Computed values

When a (111) film of Ru (about 11 Å thick, with Au for the outermost Ru) is calculated with GGA-PBEsol, the theoretical band gap is 0.00 eV.
We ran GGA-PBEsol on Nb5SbO6 (space group I4/mmm) and found that its theoretical band gap is 0.00 eV.
When the (111) surface plane of FeCo3 (space group Pm-3m) (6.0 Å slab) is calculated with GGA-PBEsol, the theoretical band gap is 0.00 eV.
When orthorhombic ZnSb (space group Pbca) is calculated with GGA-PBE (remark: doubtful: the gap is so narrow that the bands may be crossed or inverted), the theoretical band gap is 0.14 eV. Measurements on it find a band gap of 0.56 eV (orthorhombic, 0 K).
When orthorhombic Sb2Se3 (space group Pnma) is calculated with PBE0@PBE, the theoretical band gap is 1.88 eV. In the lab, it shows a band gap of 1.18 eV (298 K).
When LiMnPO4 (space group I-4) is calculated with GGA-PBEsol, the theoretical band gap is 2.44 eV.
We ran HSE06@PBE on Hf2ZrSe6 (space group R-3) and found that its theoretical band gap is 0.98 eV.
When In2B2AlSb5 (space group C2221) is calculated with LDA, the theoretical band gap is 0.00 eV.
When a sheet of CdI2-type MgI2 (space group P-3m1) (3 layers) is calculated with HSE06@PBE, the theoretical band gap is 4.56 eV.
We ran GGA-PBE on tetragonal perovskite SrHfO3 and found that its theoretical band gap is 4.14 eV. In the lab, SrHfO3 (cubic perovskite, Pm-3m) shows a band gap of 6.1 eV.
We ran HSE06@PBE on the (010) surface plane of Ga2InP2As (space group Imm2) (18.0 Å slab) and found that its theoretical band gap is 1.20 eV.
We ran HSE06@PBE on the (11-20) surface plane of Pb3SSeTe (space group P3m1) (4.3 Å slab) and found that its theoretical band gap is 1.98 eV.
When the (010) surface plane of TiGeO4 (space group Cmmm) (12.9 Å slab) is calculated with PBE0, the theoretical band gap is 3.72 eV.
When the (110) surface plane of cubic NbC (6.3 Å slab) is calculated with GGA-PBE, the theoretical band gap is 0.00 eV. When bulk NbC (NaCl type, Fm-3m) is measured, the band gap is 0 eV (a metal, no gap).
When the (110) surface plane of zincblende SnC (space group F-43m) (film thickness: 5.3 Å, termination: H) is calculated with GGA-PBE, the theoretical band gap is 2.40 eV.
When the (11-20) surface plane of CdZn3O4 (space group P3m1) (8.4 Å slab) is calculated with PBE0+D3(BJ)-ATM, the theoretical band gap is 3.11 eV. In experiments on CdZn3O4 (alloy, P63mc), the band gap is 2.46 eV (film, near-band-edge luminescence).